DFT results

monoclinic trilithium tantalate (Li₃TaO₄) [P2/c]
functional: r2SCAN
cell volume per atom: 9 A^3/atom
measured: volume 9.40 Å³/atom (diffraction)

tetragonal Ba₄OF₆ [P4₂/nmc]
functional: r2SCAN
cell volume per atom: 22 A^3/atom

α-MnAs [P63/mmc]
functional: r2SCAN
cell volume per atom: 17 A^3/atom
measured: MnAs (Pnma): volume 16.73 Å³/atom (diffraction)

Bi4SiTe7 [P-3m1]
functional: r2SCAN+rVV10
cell volume per atom: 33 A^3/atom

anti-ThCr2Si2-type La₂BiO₂
functional: r2SCAN
cell volume per atom: 24 A^3/atom

Nd2Cu2Cd [Cmmm]
functional: r2SCAN
cell volume per atom: 23 A^3/atom

tetragonal PuSbTe [P4/nmm]
functional: r2SCAN+rVV10
cell volume per atom: 29 A^3/atom

rhombohedral lithium nitrate (LiNO₃) [R3̄c]
functional: r2SCAN
cell volume per atom: 9 A^3/atom

SrSc2F8 [C2/m]
functional: r2SCAN
cell volume per atom: 12 A^3/atom

trigonal Sb₄SiTe₇ [P3̄m1]
functional: r2SCAN+rVV10
cell volume per atom: 31 A^3/atom

orthorhombic lead tetraborate (PbB₄O₇) [Pmn2₁]
functional: r2SCAN
cell volume per atom: 9 A^3/atom
measured: volume 8.58 Å³/atom (293 K, diffraction)

orthorhombic MgZnTe₂ [Pmn2₁]
functional: r2SCAN+rVV10
cell volume per atom: 31 A^3/atom

BaSbO2Cl [Cmcm]
functional: r2SCAN
cell volume per atom: 21 A^3/atom
measured: volume 20.63 Å³/atom (diffraction)

monoclinic Sr₂TiMoO₆ [C2/m]
functional: r2SCAN+U
cell volume per atom: 12 A^3/atom

orthorhombic stannous chlorofluoride (SnClF) [Pnma]
functional: r2SCAN+rVV10
cell volume per atom: 22 A^3/atom
measured: volume 22.59 Å³/atom (diffraction)

orthorhombic Tl₂SnO₃ [Pnma]
functional: r2SCAN
cell volume per atom: 18 A^3/atom

cubic manganese(II) chromite (MnCr₂O₄) [Fd3̄m]
functional: r2SCAN+U
cell volume per atom: 11 A^3/atom
measured: volume 10.72 Å³/atom (diffraction)

monoclinic NaLaNiWO₆ [P2₁/m]
functional: r2SCAN+U
cell volume per atom: 12 A^3/atom

BiS [Cm]
functional: r2SCAN+rVV10
cell volume per atom: 27 A^3/atom

tetragonal Ag₂CdSiSe₄ [I4̄2m]
functional: r2SCAN+rVV10
cell volume per atom: 25 A^3/atom

SrSeO3 [Pnma]
functional: r2SCAN
cell volume per atom: 15 A^3/atom
measured: SrSeO3 (P21/m): volume 15.29 Å³/atom (295 K, diffraction)

monoclinic molybdenum(III) sulfide (Mo₂S₃) [P2₁/m]
functional: r2SCAN
cell volume per atom: 17 A^3/atom
measured: volume 16.48 Å³/atom (diffraction)

rhombohedral calcium hafnium oxide (CaHfO₃) [R3̄]
functional: r2SCAN
cell volume per atom: 13 A^3/atom

orthorhombic SiNF [Pmn2₁]
functional: r2SCAN+rVV10
cell volume per atom: 11 A^3/atom